DFT results

monoclinic NiRhCu8 [P2/m] | hybrid DFT (HSE06) | bulk modulus B: 150 GPa
CdGaSbTe [R3m], +2.25% biaxial strain in the (0001) plane, other dimensions held | SevenNet-0 (machine-learned potential) | energy relative to the unstrained structure: 7.097 meV atom⁻¹ | average in-plane stress (tensile positive): 1.469 GPa
hexagonal Ca2AuCuP2 [P-6m2] | DFT (LDA) | density of states within about 0.2 eV of the Fermi energy: 0.187 states/eV per atom
rhombohedral cesium hexafluoroaurate [R-3] | DFT (r2SCAN) (remark: without LO-TO splitting) | highest Γ-point phonon frequency: 623 cm⁻¹ [experiment: highest zone-centre phonon 640 cm⁻¹ (powder, infrared absorption)]
orthorhombic TiSi3C4 [Amm2], ε_biax = +1% in the (001) plane | M08-SO | calculated band-gap energy: 4.91 eV
trigonal Ba3PbZr2O9 [P-3m1] | HSE06+BSE | binding energy of the first direct exciton: 0.718 eV | BSE refractive index at 589 nm: 2.268
orthorhombic Gd2CoIr5Pt4 [Immm] | DFT-PBEsol | magnetic moment per atom: 1.26 Bohr magnetons per atom
rhombohedral aluminium carbide [R-3m], ε_biax = -3% in the (10-10) plane | DFT-PBEsol | atomic volume: 11.0 A^3/atom [experiment: unstrained Al4C3 (R-3m): volume 11.42 Å³/atom (diffraction)]
tetragonal Ti2AgZn [I4/mmm] | DFT (LDA) | calculated band-gap energy: 0.00 eV
rhombohedral La2GeTiO6 [R-3] | DFT-PBEsol (remark: doubtful) | harmonic mean of the directional hole effective masses: 0.573 m_e
tetragonal CuCd2GaS4 [I-4] | HSE12s | calculated Eg (direct): 2.078 eV
Cu2SnO2 [C2/c] | SG4 | calculated band-gap energy: 0.21 eV
rhombohedral gallium(II) telluride [R-3m] | DFT (LDA) | atomic volume: 29.3 A^3/atom [experiment: GaTe (C2/m): volume 29.94 Å³/atom (diffraction)]
monoclinic LuSbCl6 [C2] | MACE-MPA-0+D3(BJ) (machine-learned potential) | modulus of rigidity (Hill average): 5.78 GPa | Young's modulus (Voigt–Reuss–Hill average): 14.71 GPa | VRH Poisson's ratio: 0.273
trigonal Ga8N5P3 [P3m1] | DFT-PBEsol | bulk modulus B: 125 GPa
wurtzite BeTe [P63mc] | rSCAN | formation energy: -0.48 eV per atom